Computed values

* Ca2FeTaO6 in P4/mmm: PBEsol density of electronic states g(E) within roughly 0.2 eV on either side of the Fermi level 0.274 states/eV per atom, spin polarization near the Fermi level -44.10 %, largest single-site spin moment (m_max) 3.039 μ_B
* CGe₂Si₂Sn in Cm, shear strain of +2.25% between the [001] and [010] directions: PBE density of electronic states g(E) within roughly 0.2 eV on either side of the Fermi level 0.172 states/eV per atom, strain energy E_s 2.012 meV atom⁻¹, tangential stress 1.461 GPa
* WZrS3Se in P3m1: LDA density of electronic states g(E) within roughly 0.2 eV on either side of the Fermi level 0.282 states/eV per atom
* W: r2SCAN density of electronic states g(E) within roughly 0.2 eV on either side of the Fermi level 0.393 states/eV per atom, average Fermi velocity 8.665 10⁵ m/s
* MgPb in Pmma, +3% biaxial strain in the (001) plane: revPBE density of electronic states g(E) within roughly 0.2 eV on either side of the Fermi level 0.455 states/eV per atom, mean biaxial stress (tension positive) 0.839 GPa
* C₃NTi₄ in Pm-3m: PBE density of electronic states g(E) within roughly 0.2 eV on either side of the Fermi level 0.217 states/eV per atom
* Au₂BaSe₂ in I4/mmm: PBE+D3(BJ) (remark: doubtful) density of electronic states g(E) within roughly 0.2 eV on either side of the Fermi level 0.046 states/eV per atom
* epsilon1-Cu₃Ge in Pmmn, shear strain of +3.6% between the [001] and [100] directions: PBE density of electronic states g(E) within roughly 0.2 eV on either side of the Fermi level 0.281 states/eV per atom, strain energy E_s 2.583 meV atom⁻¹, tangential stress 1.678 GPa
* TiAs in P63/mmc, -1.5% uniaxial strain along [1-100], other dimensions held: r2SCAN+rVV10 density of electronic states g(E) within roughly 0.2 eV on either side of the Fermi level 0.452 states/eV per atom
* Se₆SnWZr in P3m1, under an applied pressure of 6 GPa: SCAN density of electronic states g(E) within roughly 0.2 eV on either side of the Fermi level 0.211 states/eV per atom
* Co2RhPt in P3m1: PBE density of electronic states g(E) within roughly 0.2 eV on either side of the Fermi level 1.086 states/eV per atom, spin polarization near the Fermi level -28.95 %, largest single-site spin moment (m_max) 1.972 μ_B
* InGaAsSb in R3m, +1.5% biaxial strain in the (0001) plane: LDA density of electronic states g(E) within roughly 0.2 eV on either side of the Fermi level 0.104 states/eV per atom, strain energy E_s 3.682 meV atom⁻¹, mean biaxial stress (tension positive) 1.463 GPa
* ordered Zr₀.₅Ti₀.₅Si in P2₁/m: PBE density of electronic states g(E) within roughly 0.2 eV on either side of the Fermi level 0.297 states/eV per atom
* Fe₃Ni₅ in Pmm2: PBE density of electronic states g(E) within roughly 0.2 eV on either side of the Fermi level 0.994 states/eV per atom, spin polarization near the Fermi level -64.86 %, largest single-site spin moment (m_max) 2.667 μ_B
* CoCuP₂Y in I-4m2, -3% uniaxial strain parallel to [001]: LDA density of electronic states g(E) within roughly 0.2 eV on either side of the Fermi level 0.348 states/eV per atom, strain energy E_s 7.649 meV atom⁻¹, σ (uniaxial, tension positive) -5.927 GPa
* Ga₂NP in P3m1, -3.6% equibiaxial strain in (0001): rSCAN density of electronic states g(E) within roughly 0.2 eV on either side of the Fermi level 0.081 states/eV per atom
* cubic perovskite BiFeO₃: TPSS density of electronic states g(E) within roughly 0.2 eV on either side of the Fermi level 0.536 states/eV per atom, spin polarization near the Fermi level -63.33 %, largest single-site spin moment (m_max) 2.433 μ_B [experimental value: BiFeO3 (R3c): ordered moment 3.9 μB (for Fe, give or take 0.2, including the spin that spreads onto neighbouring oxygen, at 5 K, by inelastic neutron scattering, on a single crystal)]
* Si₄TaTi₂V in Pmm2, under an applied pressure of 16 GPa: LDA density of electronic states g(E) within roughly 0.2 eV on either side of the Fermi level 0.563 states/eV per atom
* NSiTi₂ in R-3m, +0.75% equibiaxial strain in (11-20): PBE density of electronic states g(E) within roughly 0.2 eV on either side of the Fermi level 0.668 states/eV per atom, average Fermi velocity 3.973 10⁵ m/s, strain energy E_s 1.245 meV atom⁻¹, mean biaxial stress (tension positive) 2.120 GPa
* Al₄CoCu in P4/mmm: LDA density of electronic states g(E) within roughly 0.2 eV on either side of the Fermi level 0.509 states/eV per atom
* CdHgTe2 in P-6m2: revTPSS (remark: doubtful) density of electronic states g(E) within roughly 0.2 eV on either side of the Fermi level 0.181 states/eV per atom
* BrNTi₂ in P-6m2: PBEsol density of electronic states g(E) within roughly 0.2 eV on either side of the Fermi level 0.550 states/eV per atom, average Fermi velocity 2.737 10⁵ m/s
* AgAu₂ in Immm, biaxially strained by -4.5% in the (001) plane, cell otherwise fixed: LDA density of electronic states g(E) within roughly 0.2 eV on either side of the Fermi level 0.246 states/eV per atom, average Fermi velocity 12.84 10⁵ m/s, strain energy E_s 89.57 meV atom⁻¹, mean biaxial stress (tension positive) -21.98 GPa
* B31 NiSi: LDA density of electronic states g(E) within roughly 0.2 eV on either side of the Fermi level 0.252 states/eV per atom